PET-OMat-S (machine-learned potential) run on Ga₃Sc₂Y₂N₇ (Imm2) finished: highest phonon frequency at q = 0 for the cell used in the calculation = 635.6 cm-1
LDA run on SnSi₂ (Imma), (110) slab, 9.7 Å slab, dangling bonds saturated with H (remark: doubtful: it includes the strain energy of another functional's geometry) finished: surface energy γ relative to the bulk crystal and gas-phase H₂ = 0.088 J/m²
PBE run on SnZrHf₂Se₈ (P1) finished: calculated E_gap = 0.2 eV
PBEsol run on Mo₃TiCN₃ (P3m1), O replacing C, substituted fraction x = 1/4 finished: electronic density of states near the Fermi level (within about 0.4 eV) = 0.364 states/eV per atom
rev-vdW-DF2 run on Co2Cu (P2/m), (001) surface, 18.2 Å film (remark: doubtful: it includes the strain energy of another functional's geometry) finished: surface formation energy = 1.9 J/m²
r2SCAN run on TaTiGe₂Si₂ (C2) finished: heat of formation = -0.4 eV per atom
PET-OMAD-S (machine-learned potential) run on CuScSi (P-62m) finished: average volume per atom = 15 Å3/atom
PBE run on ZnHgS₂ (P3m1), Cl replacing S (site 2 of 6), substituted fraction x = 1/18 finished: lattice parameter a = 4.020 angstrom, lattice constant c = 20.35 angstrom, average bond length at the dopant site (4 nearest neighbors) = 2.820 angstrom, ΔV_atom/V_atom = 1.327 %
HSE06@PBE run on rock salt zinc(II) oxide (Fm-3m), (001) slab, 13.0 Å thick film finished: calculated E_gap = 2.4 eV; vs experimental value: bulk ZnO (phase not stated): band gap = 3.2 eV (near room temperature)
PET-OMat-S (machine-learned potential) run on TaVC₂ (P-6) finished: average volume per atom = 11 Å3/atom
PBEsol run on PbIn (C2/m), (010) slab, 6.9 Å thick film finished: calculated E_gap = 0.0 eV; vs experimental value: bulk PbIn (phase not stated): band gap = 0 eV (a metal, no gap)
PBE run on NbTaLi₂O₆ (R3), Zn replacing Li (site 1 of 2), substituted fraction x = 1/8 finished: ΔE_sub = 3.1 eV
r2SCAN+D3(BJ)-ATM run on Al₈Mo₃ (C2/m), neutral Mo vacancy (12-fold site), 33 atoms/cell finished: electronic density of states near the Fermi level (within about 0.4 eV) = 0.209 states/eV per atom
r2SCAN run on Al₄Sr (I4/mmm), (100) slab, 8.8 Å thick film finished: electronic density of states near the Fermi level (within about 0.2 eV) = 0.383 states/eV per atom
PBEsol run on 2H-silicon, (10-10) slab, 13.3 Å slab, dangling bonds saturated with H (remark: doubtful: it includes the strain energy of another functional's geometry) finished: surface energy γ relative to the bulk crystal and gas-phase H₂ = 0.178 J/m²
PBE run on CoBaO₂ (P3₁21) finished: electronic density of states near the Fermi level (within about 0.4 eV) = 0.582 states/eV per atom, spin polarisation near the Fermi level = -71.45 %, maximum atom-resolved spin moment = 2.371 Bohr magnetons
revPBE run on ScBaO₂I (Cmcm), (100) slab, 9.1 Å thick film (remark: doubtful: the gap is so narrow that the bands may be crossed or inverted) finished: calculated Eg^dir = 0.143 eV
PET-MAD-S 1.6 (machine-learned potential) run on AlIn₃Te₄ (Cmcm) finished: heat of formation = -0.4 eV per atom
PW91 run on titanium monocarbide (TiC), slab cut parallel to the (001) plane, approximately 9 Å thick, with Zr on the outermost Ti sites finished: electronic density of states near the Fermi level (within about 0.2 eV) = 0.211 states/eV per atom
BLYP run on GeSi₅ (P-3m1), Al replacing Ge, substituted fraction x = 1/8 (remark: doubtful: it includes the strain energy of another functional's geometry) finished: ΔE_sub = 0.2 eV
PBE run on B₂NP (P3m1), (11-20) slab, 4.3 Å thick film finished: surface formation energy = 0.4 J/m²
GLLB-SC run on Zn₂SeTe (P3m1) finished: harmonic mean of the directional hole effective masses = 0.269 m_0
r2SCAN run on AlB2-type yttrium diboride finished: electronic density of states near the Fermi level (within about 0.4 eV) = 0.288 states/eV per atom, G_VRH = 157.2 GPa, VRH Young's modulus = 358.9 GPa, elastic stiffness constant C11 = 367.5 GPa, elastic stiffness constant C12 = 52.16 GPa, elastic stiffness constant C13 = 76.43 GPa
PET-MAD-S 1.6 (machine-learned potential) run on body-centered cubic tantalum metal finished: G_VRH = 35.75 GPa, VRH Young's modulus = 98.62 GPa, elastic stiffness constant C11 = 166.5 GPa, elastic stiffness constant C12 = 121.1 GPa, elastic stiffness constant C44 = 48.48 GPa, ν (Hill average) = 0.379; vs experimental value: shear modulus = 70 GPa, Young's modulus = 186 GPa (bulk), C11 = 260.23 GPa (cubic, single crystal, 298 K), C12 = 157.4 GPa (single crystal, 300 K), C44 = 82.47 GPa (single crystal, 298 K, ultrasonic pulse superposition), Poisson's ratio = 0.35 (bcc, soft annealed)
PET-OMat-S+D3(BJ) (machine-learned potential) run on NbSeSBr₂ (P-1) finished: average volume per atom = 25 Å3/atom
PBE run on GaInO3 (R-3), (10-11) surface, 8.6 Å film finished: calculated E_gap = 1.2 eV; vs experimental value: bulk GaInO3 (β-Ga2O3 type, C2/m): band gap = 3.3 eV (approximate)
PBEsol run on NbTaC₂ (P4/mmm), (110) slab, 8.9 Å thick film finished: surface formation energy = 1.8 J/m²
PBE run on gamma titanium aluminide finished: electronic density of states near the Fermi level (within about 0.2 eV) = 0.896 states/eV per atom, mean Fermi speed = 3.696 10⁵ m/s
PBE run on GeSi₃O₈ (Cmmm), N replacing O (site 3 of 3), substituted fraction x = 1/32 finished: net spin magnetic moment per cell = 1 Bohr magnetons, maximum atom-resolved spin moment = 0.910 Bohr magnetons
PBE run on CaF2-type nickel disilicide finished: electronic density of states near the Fermi level (within about 0.2 eV) = 0.294 states/eV per atom, mean Fermi speed = 6.612 10⁵ m/s
PET-OMat-S (machine-learned potential) run on GaIn₂As₃ (Imm2) finished: average volume per atom = 28 Å3/atom
PBE run on Zr2CN (Pmmm), S substituting for N, under +3% of biaxial strain in the (100) plane ({110} on the underlying cubic axes), 1 in 8 finished: electronic density of states near the Fermi level (within about 0.4 eV) = 0.269 states/eV per atom